Calculated properties

MgCdZn₄Se₄STe in P1
functional: SCAN
direction-averaged hole mass m_h (harmonic mean): 0.350 mₑ

orthorhombic WSnO₄, +2.25% biaxial strain in the (100) plane, other dimensions held
functional: GGA-PBEsol
remark: without LO-TO splitting
highest phonon wavenumber at q = 0 (without LO–TO splitting): 944 cm^-1
experiment: unstrained WSnO4 (Pnna): highest zone-centre phonon 778 cm⁻¹ (powder, micro-Raman spectroscopy)

TaZnGaGe in I-4m2
functional: GGA-PBEsol
remark: without LO-TO splitting
highest phonon wavenumber at q = 0 (without LO–TO splitting): 229 cm^-1

MnRh₄ in I4/m
functional: PET-OMat-S (machine-learned potential)
remark: not the ground state
lowest zone-center optical phonon frequency (negative if imaginary): 150.8 cm^-1

Ti2MoAlC2 in P63mc
functional: GGA-PBEsol
formation enthalpy: -0.7 eV atom⁻¹

Ti₂SiMoC₄ in P3m1
functional: mBEEF
mean density of states in a window of roughly ±0.2 eV centred on E_F: 0.261 states/eV per atom

Hf₂S₃Se in Pm, -0.75% biaxial strain in the (100) plane
functional: r2SCAN+D3(BJ)
V/N: 23 Å^3/atom

In₂GaAlAs₂P₂ in Cm
functional: GGA-PBEsol
max. Γ phonon freq. (computed cell): 399.8 cm^-1
mixing energy relative to In₂GaAlAs₄ and In₂GaAlP₄ in the Cm structure: 4.868 meV atom⁻¹

Ca₄RuIr₃Ga₂Si₂ in Fmm2
functional: GGA-PBEsol
bulk modulus B_0: 72 GPa

Ge3Si in P3m1, +2% biaxial strain in the (0001) plane, other dimensions held
functional: N12-SX
calculated minimum vertical band gap: 0.481 eV

ZnSnSe₃ in R3̄
functional: LDA
formation enthalpy: -0.4 eV atom⁻¹

HfV₃C₄ in Pmm2
functional: r2SCAN+rVV10
remark: doubtful: it includes the strain energy of another functional's geometry
formation enthalpy: -0.1 eV atom⁻¹

α-MoTe₂, -0.5% uniaxial strain along [11-20]
functional: r2SCAN+rVV10
strain energy: 0.277 meV atom⁻¹
uniaxial stress σ (positive in tension): -0.593 GPa

RuRh2Pt in I4/mmm
functional: GGA-PBEsol
mean density of states in a window of roughly ±0.2 eV centred on E_F: 1.107 states/eV per atom
average v_F: 4.708 10⁵ m/s
modulus of rigidity (Hill average): 182.1 GPa
Young's modulus E in the Hill approximation: 456.6 GPa
elastic constant C11: 488.8 GPa
elastic constant C12: 223.0 GPa

AuInAg₂ in P4/mmm
functional: GGA-PBEsol
remark: doubtful
average v_F: 9.907 10⁵ m/s

pyrite-type PbO₂ in Pa3̄, +3% shear strain between [110] and [001]
functional: r²SCAN
average nearest-neighbour interatomic distance: 2.177 Å
shortest center-to-vertex distance in the O coordination polyhedron: 2.166 Å
longest center-to-vertex distance in the O coordination polyhedron: 2.219 Å

B6NP5 in Pmm2
functional: LDA
remark: doubtful: it includes the strain energy of another functional's geometry
formation enthalpy: -0.4 eV atom⁻¹

Ca₂OPo in P4/nmm
functional: r²SCAN
static dielectric constant: 14

La₂N in P3̄m1
functional: SevenNet-l3i5 (machine-learned potential)
remark: doubtful: it relaxed to a cell whose proportions differ from the given one's by over 8%
modulus of rigidity (Hill average): 9.13 GPa
Young's modulus E in the Hill approximation: 25.71 GPa
elastic constant C11: 70.20 GPa
elastic constant C12: 54.11 GPa
elastic constant C13: 29.55 GPa
elastic constant C33: 59.63 GPa

TeO₂ in Fdd2, at 15 GPa
functional: rMS-RPBEl
calculated energy band gap: 3.2 eV
experiment: TeO2 (P41212) at ambient pressure: band gap 3.58 eV (powder, 295 K, diffuse reflectance)

L21 MnFe₂Ga in Fm3̄m
functional: LDA
remark: not the ground state
V/N: 11 Å^3/atom

Y₃ScO₆ in R3̄, +2% uniaxial strain along [11-20]
functional: r²SCAN
V/N: 14 Å^3/atom

rhombohedral Se in R-3, at 6 GPa
functional: LDA (VWN)
calculated minimum vertical band gap: 0.914 eV
experiment: Se (P3221) at ambient pressure: smallest direct gap 1.95 eV (at an unstated temperature)

Cd2HfZn3 in P4/mmm
functional: mBEEF
V/N: 18 Å^3/atom